DFT results

At the vdW-DF2 level, monoclinic IrAg$_2$Cu$_3$ in P2/m shows an electronic density of states near the Fermi level (within about 0.2 eV) of 0.669 states/eV per atom. According to PET-OMat-S (machine-learned potential), tetragonal V$_3$ZnCu in I4mm has a frequency of the lowest Γ-point optical mode (negative values denote imaginary frequencies) of 125.8 cm-1. According to PBEsol on HSE06 bands+SOC, Li3Sb in Fm-3m (+3% biaxial strain in the (001) plane) (remark: doubtful: the differences between the cells may be largely numerical noise or rounding) has a direction-averaged hole drift mobility at 300 K of 101.8 cm²/Vs, an average μ$_h$ in the strain plane at 300 K of 103.1 cm²/Vs and a hole mobility μ$_⊥$ at 300 K (perpendicular to the strain plane) of 99.15 cm²/Vs. According to PET-MAD-S 1.6 (machine-learned potential), rhombohedral Sn$_8$SSe$_3$Te$_4$ in R-3m has a V/N of 29.6 A^3/atom. At the DFT-LDA level, cubic NbV$_2$Mo in F-43m shows an electronic density of states near the Fermi level (within about 0.2 eV) of 1.261 states/eV per atom and an avg. Fermi velocity v$_F$ of 4.451 10⁵ m/s. According to PET-OMat-S (machine-learned potential), tetragonal Nb$_6$WZn in I4/mmm has a V/N of 17.6 A^3/atom. In experiments on BiSI (orthorhombic paraelectric, Pnma), the highest zone-centre phonon is 285 cm⁻¹ (film, Raman). At the MACE-MPA-0+D3(BJ) (machine-learned potential) level, monoclinic bismuth thioiodide in P2$_1$/m (cell parameters taken from BiSBr) (remark: without LO-TO splitting) shows a highest Γ-point phonon frequency of 266 cm-1. At the r2SCAN meta-GGA level, orthorhombic BaAgInSn$_2$ in Imm2 shows a mass per unit volume of 6.897 g/cc, a mean NN distance of 2.972 Å, an a-axis lattice constant of 4.882 Å, a lattice parameter b of 4.996 Å, a unit-cell edge length c of 11.79 Å and an average distance from the Ag site to its 5 nearest neighbors of 2.813 Å. According to DFT (PBEsol), orthorhombic RuRh in Pmmn (cell parameters taken from RuPt) has an electronic density of states near the Fermi level (within about 0.2 eV) of 1.125 states/eV per atom, an avg. Fermi velocity v$_F$ of 4.554 10⁵ m/s, an unscreened plasma energy averaged over polarisation directions of 8.068 eV and a directionally averaged resistivity–mean free path product of 4.445 10⁻¹⁶ Ω m². According to GFN1-xTB (tight binding), tetragonal InGa$_2$AlP$_4$ in I-4 has a V/N of 22.8 A^3/atom. At the r2SCAN meta-GGA level, KCdSbCl6 in P312 (remark: doubtful) shows a CBM effective mass of 1.18 mₑ. According to SOGGA11, CsCl-type RuSi in Pm-3m has a V/N of 12.6 A^3/atom. At the r2SCAN+D3(BJ)-ATM level, InGa2AlAs4 in Pmm2 (+1.6% biaxial strain in the (100) plane) shows an energy relative to the unstrained structure of 5.696 meV atom⁻¹ and a mean in-plane stress σ$_∥$ (positive = tensile) of 2.348 GPa. Experimentally, unstrained GaNbO4 (C2) has a volume of 12.59 Å³/atom (diffraction). According to r2SCAN+rVV10, monoclinic gallium orthoniobate in C2/m (ε$_{biax}$ = +4.5% in the (010) plane) has a V/N of 13.0 A^3/atom. According to PET-OMAD-S (machine-learned potential), orthorhombic RuPt$_3$ in Pmmm has a heat of formation of 0.01 eV/atom. At the PET-OMat-S (machine-learned potential) level, tetragonal Sc$_2$InAlN$_4$ in P4mm (ε$_{biax}$ = +1.5% in the (001) plane) shows a V/N of 11.5 A^3/atom.